Calculations on A-La₂O₃ (001) (6.0 Å film) with DFT (PBEsol) yield an average nearest-neighbor distance of 2.408 angstrom, a geometric slab thickness excluding atomic radii of 4.163 angstrom and a min. internuclear distance of 2.336 angstrom. Calculations on Se substituting for Cl in a sheet of YCl (1 in 18) with AM05 (remark: doubtful) yield a work function φ of 4.47 eV. With DFT (PBEsol), we obtain for selenium-site arsenic (As_Se) in Cd₂SSe (P3m1) (under -2.4% of biaxial strain in the (0001) plane, 25% As) a calculated highest occupied to lowest unoccupied eigenvalue gap of 0.000 eV. Calculations on Bi₄AsTe₄I (010) (C2/m) (6.5 Å film) with DFT-LDA yield a valence band maximum below the vacuum level of 5.12 eV. With MACE-MPA-0 (machine-learned potential), we obtain for MgCdTe₂ (I4̄2d) a volume per atom of 35.7 Å³/atom. Calculations on neutral nitrogen on the carbon site (N_C) in Ti₃HfCN₃ (R3m) (32-atom cell) with PW91 yield a DOS within ~0.4 eV of E_F of 0.373 states/eV per atom. With DFT (PBEsol), we obtain for Cd substituting for Mn in MnTe (P-3m1) (1 in 18) a unit cell dimension a of 4.028 angstrom, a cell parameter along the c axis of 6.287 angstrom, an average of the 8 shortest interatomic distances from the doping site of 2.971 angstrom and a per-atom volume change ΔV/V_0 of 2.818 %. With DFT (PBE), we obtain for a neutral Mg-on-Si antisite in Mg2SnSiN4 (I-4) (40-atom cell) a net spin magnetic moment per cell of 2 Bohr magnetons and a largest on-site spin moment of 0.113 Bohr magnetons. Calculations on As substituting for S (next to 1 Cd and 3 Zn) in Cd4Zn2S3Se3 (P3m1) (1 in 9) with r2SCAN meta-GGA (remark: doubtful: the moment doesn't fit the electron count, so bands are partly filled on this k-mesh) yield a calculated maximum gap around the Fermi energy of 1.210 eV and a calculated highest occupied to lowest unoccupied eigenvalue gap of 0.000 eV. Calculations on Cd₂STe (112̄0) (P3m1) (8.7 Å film) with DFT (PBE) yield a valence band maximum below the vacuum level of 5.54 eV. With DFT (PBEsol), we obtain for tungsten-site gallium (Ga_W) in WS₂ (P6₃/mmc) (12.5% Ga) a calculated highest occupied to lowest unoccupied eigenvalue gap of 0.000 eV. With MACE-MPA-0 (machine-learned potential), we obtain for a neutral cobalt vacancy (V_Co) in fluorite-type CoSi₂ (24-atom cell, Co-rich) an energy of formation of 2.84 eV. In experiments on TiSi2 (Fddd), the work function is 3.95 eV. Calculations on the (001) surface of C49 TiSi2 (Cmcm) (8.9 Å film) with DFT (PBEsol) yield a work function φ of 4.40 eV. Calculations on an ultrathin sheet of SnPtSe₄ with DFT (PBE) yield a valence band maximum below the vacuum level of 5.51 eV. Calculations on an ultrathin sheet of InGaSe₂ (P3m1) (3 layers) with HSE06@PBE (remark: doubtful) yield an electron affinity of 4.25 eV. In experiments on SbSI (Pnma), a = 8.52, b = 4.1, c = 10.13 Å (diffraction, on the paper's own axes). With r²SCAN+D3(BJ), we obtain for paraelectric SbSI a unit cell dimension a of 8.639 angstrom, a b-axis lattice constant of 4.081 angstrom and a cell parameter along the c axis of 10.25 angstrom. Calculations on InGaTe₂ (112̄0) (R3̄m) (8.5 Å film) with DFT (PBEsol) yield a work function φ of 4.62 eV. With DFT-LDA, we obtain for InGa₃B₂P₆ (C2) (remark: doubtful: it includes the strain energy of another functional's geometry) a formation energy per atom of -0.25 eV/atom. Calculations on Al₃Ga₃P₂As₃Sb (Cm) with DFT-LDA (remark: doubtful: it includes the strain energy of another functional's geometry) yield a ΔE_mix vs. Cm Ga₆P₂As₃Sb and Cm Al₆P₂As₃Sb of -0.181 meV/atom. With DFT (PBEsol), we obtain for L12 Fe₃Ni (111) (4.0 Å film) a surface formation energy of 2.52 J/m². Calculations on MgAl₄ (001) (C2/m) (18.7 Å film) with DFT (PBEsol) yield a DOS within ~0.2 eV of E_F of 0.429 states/eV per atom. Calculations on SnPtTe₄ (110) (Imma) (11.4 Å film) with DFT (PBEsol) yield an average nearest-neighbor distance of 2.689 angstrom, a geometric slab thickness excluding atomic radii of 8.819 angstrom and a min. internuclear distance of 2.626 angstrom. With DFT-LDA, we obtain for the (001) surface of MgCuO2 (I41/amd) (9.1 Å film) a DOS within ~0.2 eV of E_F of 0.396 states/eV per atom. With HSE06@PBE, we obtain for a sheet of AuAlSe2 (Pmn21) (4 layers) a valence band maximum below the vacuum level of 5.15 eV.